| crystal | symmetry | case | functional | volume [Å³ per atom] | experiment |
|---|---|---|---|---|---|
| WS2 (tungsten sulfide) | P-6m2 | under biaxial strain of +1.5% in the (0001) plane | CHGNet 0.3.0+D3(BJ) (machine-learned potential) | 18.3 | unstrained WS2 (R3m): volume = 17.74 Å³/atom (diffraction) |
| WNi2Ga intermetallic | P4/mmm | - | MS0 | 12.3 | - |
| TaRuCo2 intermetallic | P4/mmm | +2.4% axial strain in the [100] direction | BEEF-vdW | 13.2 | - |
| WMo2S5Te | P3m1 | - | vdW-DF2 | 21.3 | - |
| MgNi2Ga intermetallic | Pm-3m | - | SOGGA | 12.6 | - |
| UPd2Si2 (uranium palladium silicide) | I4/mmm | under biaxial strain of +1.2% in the (001) plane | MACE-MPA-0 (machine-learned potential) | 17.3 | unstrained UPd2Si2 (I4/mmm): volume = 17.67 Å³/atom (diffraction) |
| BiF3 (bismuth fluoride) | P63/mmc | - | PET-OMat-S (machine-learned potential) | 13.3 | BiF3 (Fm-3m): volume = 12.09 Å³/atom (295 K, diffraction) |
| MgPd3 intermetallic | Pmmn | 12 GPa | r²SCAN | 14.3 | - |